Calculated properties

With GGA-PBE, we obtain for HgBe3S4 (space group P3m1) a hole effective mass (harmonic mean over directions) of 0.694 mₑ, a Voigt–Reuss–Hill shear modulus of 43.51 GPa, an E_VRH of 109.7 GPa, a stiffness matrix element C11 of 125.2 GPa and a stiffness matrix element C12 of 44.65 GPa.
Calculations on TiPd4Te6Se4 (space group P3m1) with vdW-DF-cx yield a formation energy of -0.4 eV/atom.
With r²SCAN, we obtain for InGaSe2 (space group I222) a lattice parameter along the a axis of 6.559 Å, a unit cell dimension b of 7.941 Å, a lattice parameter c of 8.023 Å, a density of 5.444 g/cc, a mean nearest-neighbor separation of 2.670 Å and a shortest Ga–X distance (X in the first shell) of 2.438 Å.
Calculations on LiGaS2 (space group R3m) with GGA-PBE yield an electron band mass of 0.20 mₑ.
Calculations on CoPt2NiGe4 (space group Pm) with r²SCAN yield a formation energy of -0.4 eV/atom.
Calculations on SnGeS4 (space group P-3m1) with GW (G0W0 from PBE) yield a calculated lowest direct bandgap of 1.707 eV.
Calculations on BaSrTi2O6 (space group Cm) (+2% biaxial strain in the (001) plane) with HSE yield a calculated lowest direct bandgap of 4.101 eV. As measured, BaSrTi2O6 (alloy, Pm-3m) has a smallest direct gap of 3.96 eV (film, optical transmittance).
Calculations on T′-Pr2CuO4 (at 2.5 GPa) with GGA-PBE yield a net spin moment of 0.5 Bohr magnetons per atom.